According to r2SCAN meta-GGA, α-cristobalite GeO2 in P41212 (+2.25% uniaxial strain along [100]) has a lattice constant c of 7.078 Å, a density of 3.869 g/cm3, a mean nearest-neighbour distance of 1.744 Å, a shortest O–X distance (X in the first shell) of 1.743 Å, a largest O–ligand distance in the first coordination shell of 1.746 Å and an average lateral strain of -0.262 %. Experimentally, unstrained GeO2 (α) has a density of 6.239 g/cm³. Experimentally, unstrained GeO2 (α-cristobalite type, P41212) has a = 4.99, c = 7.06 Å.
According to LDA (VWN), FeCo₂In₂Ga₂ in Fmmm, #69 has a magnetization M of 0.00 μ_B/atom.
At the HSE06 hybrid DFT level, Y₃Fe₂Hg in P4/mmm, #123 (remark: not the ground state; doubtful) shows a ΔEf of -0.19 eV per atom.
According to r2SCAN meta-GGA, CaPt₃Cu₂ in P6/mmm, #191 (on the lattice of BaPt3Cu2) has an unscreened plasma energy averaged over polarisation directions of 3.872 eV, an in-plane Drude plasma frequency of 3.833 eV, a c-axis Drude plasma frequency of 3.948 eV, a ρ × λ (directional average) of 16.82 10⁻¹⁶ Ω m², a basal-plane ρλ of 16.47 10⁻¹⁶ Ω m² and a ρλ along the c-axis of 17.58 10⁻¹⁶ Ω m².
According to r2SCAN meta-GGA, ZrN in P6̄2m, #189 has a unit-cell parameter a of 5.474 Å, a lattice constant c of 3.049 Å, a density of 6.626 g/cm3 and a mean nearest-neighbour distance of 2.219 Å. In the lab, ZrN (fcc, Fm-3m) shows a density of 7.35 g/cm³.
At the PBEsol on HSE06 bands + spin-orbit coupling level, BeSe in P3̄m1, #164 shows a directionally averaged electron mobility at room temperature of 143.7 cm2/V·s, a μe,ab (300 K) of 197.1 cm2/V·s, a directionally averaged hole mobility at room temperature of 192.2 cm2/V·s, a hole drift mobility μp (⊥ c, T = 300 K) of 263.7 cm2/V·s and a c-axis hole mobility at room temperature of 49.34 cm2/V·s.
According to r²SCAN+rVV10, SnSeS₄ in P2/m, #10 (remark: doubtful) has an electron effective mass m* of 0.38 mₑ.
At the DFT (PBEsol) level, Ba2ErPO6 in Fm-3m (+1.6% uniaxial strain along [110]) shows a density of 7.419 g/cm3, a mean nearest-neighbour distance of 2.010 Å, a shortest Ba–X distance (X in the first shell) of 2.810 Å, a largest Ba–ligand distance in the first coordination shell of 2.871 Å and an average lateral strain of -0.405 %.
According to PET-OMat-S (machine-learned potential), HfCoNiSi₂ in I4̄m2, #119 has an elastic stiffness constant C44 of 96.21 GPa, a ν_VRH of 0.303, a polycrystalline longitudinal elastic wave velocity vl of 5.742 km s⁻¹, a polycrystalline transverse sound velocity of 3.054 km s⁻¹ and a Debye temperature derived from elastic moduli of 427.4 K.
According to SevenNet-0+D3(BJ) (machine-learned potential), ScBi3Se2Te4 in Pm has a compression modulus of 34 GPa.
According to r2SCAN meta-GGA, Ta₃Rh₅ in Cmmm, #65 (-0.8% biaxial strain in the (001) plane) has a lowest optical phonon frequency at Γ (imaginary shown as negative) of 101.3 cm-1.
According to optB86b-vdW, LiAgHgSiSe3Te in P1 has a mean atomic volume of 26.2 Å³/atom.
According to PET-MAD-S 1.6 (machine-learned potential), TiZrGe in P4/nmm has a mean atomic volume of 18.6 Å³/atom.
According to HSE06 hybrid DFT, La₂Ag₃Cu in Cm, #8 has a D(E) averaged from about 0.2 eV below to about 0.2 eV above EF of 0.634 states/eV per atom.
According to r2SCAN meta-GGA, Zn2SeTe in I-42d has an electron effective mass m* of 0.12 mₑ.
At the HSE06 hybrid DFT level, VAu in P4/mmm shows a D(E) averaged from about 0.2 eV below to about 0.2 eV above EF of 0.743 states/eV per atom and a ⟨vF⟩ of 4.199 10⁵ m/s.
At the HSE06 hybrid DFT level, orthorhombic LaTaO₄ shows a largest La–ligand distance in the first coordination shell of 2.973 Å.
At the SevenNet-l3i5 (machine-learned potential) level, Ta₂Ru₃Al in Cmmm, #65 (remark: doubtful: it relaxed to a cell whose proportions differ from the given one's by over 8%) shows a Hill-averaged shear modulus GH of 49.68 GPa, a VRH-averaged elastic modulus E of 140.2 GPa, a ν_VRH of 0.411, a polycrystalline longitudinal elastic wave velocity vl of 5.121 km s⁻¹, a polycrystalline transverse sound velocity of 1.990 km s⁻¹ and a Debye temperature derived from elastic moduli of 270.8 K.
According to PET-OMat-S (machine-learned potential), KAuC2 in P42/mmc (+2.4% biaxial strain in the (001) plane) has a ΔE vs. the undeformed cell of 17.36 meV/atom and a mean in-plane stress (negative in compression) of 4.203 GPa.
At the PET-MAD-S 1.6 (machine-learned potential) level, Nb₅Al₃ in Cmmm, #65 shows a ΔEf of -0.28 eV per atom.
According to r2SCAN meta-GGA, Au2ZrAl in P4/mmm has an unscreened plasma energy averaged over polarisation directions of 6.508 eV, an in-plane Drude plasma frequency of 7.216 eV, a c-axis Drude plasma frequency of 4.787 eV, a ρ × λ (directional average) of 8.740 10⁻¹⁶ Ω m², a basal-plane ρλ of 7.048 10⁻¹⁶ Ω m² and a ρλ along the c-axis of 16.81 10⁻¹⁶ Ω m².
According to BEEF-vdW, La3CuN3 in P4/mmm has a D(E) averaged from about 0.2 eV below to about 0.2 eV above EF of 0.251 states/eV per atom.
According to DFT (PBEsol), MgHfRuPt in F4̄3m, #216 has an elastic stiffness constant C44 of 93.63 GPa, a ρ × λ (directional average) of 46.11 10⁻¹⁶ Ω m², a ν_VRH of 0.298, a polycrystalline longitudinal elastic wave velocity vl of 4.745 km s⁻¹, a polycrystalline transverse sound velocity of 2.547 km s⁻¹ and a Debye temperature derived from elastic moduli of 336.4 K.
According to DFT-LDA, Ag₂W₃Mo₃O₁₆ in C2, #5 has a D(E) averaged from about 0.4 eV below to about 0.4 eV above EF of 0.201 states/eV per atom.
At the DFT (PBEsol) level, Ta2Mo in P-3m1 shows a compression modulus of 230 GPa.
At the PET-OMAD-S (machine-learned potential) level, BaCaGa₄O₈ in Imm2, #44 (at 15 GPa) shows a mean atomic volume of 12.2 Å³/atom. Measurements on BaCaGa4O8 (Imm2) at ambient pressure find a volume of 14.01 Å³/atom (293 K, diffraction).
At the SG4 level, Ti₄CN₂ in I4/mmm, #139 shows a mean atomic volume of 10.8 Å³/atom.
According to r²SCAN+SOC, YCu₄Ga₂ in I4/mmm, #139 has a theoretical VBM–CBM gap of 0.00 eV.
At the GW (G0W0@HSE06) level, Rb₂LiScF₆ in Fm3̄m, #225 shows a theoretical Eg (direct) of 11.86 eV.
At the HSE06 hybrid DFT level, In₇PSb₆ in I4̄m2, #119 (remark: doubtful: the gap is so narrow that the bands may be inverted) shows an orientationally averaged effective hole mass (harmonic average) of 0.049 mₑ.
According to HSE06 hybrid DFT, Co₂PtNi in I4/mmm, #139 has an elastic stiffness constant C44 of -34.73 GPa and a maximum site-projected spin moment of 2.302 μ_B.
At the r2SCAN meta-GGA level, Ru₅IrNi₃ in P31m, #157 shows a density of 12.60 g/cm3, a mean nearest-neighbour distance of 2.585 Å, a unit-cell parameter a of 4.586 Å, a lattice constant c of 6.322 Å and a ⟨d⟩ from the Ru site to its 12 NNs of 2.627 Å.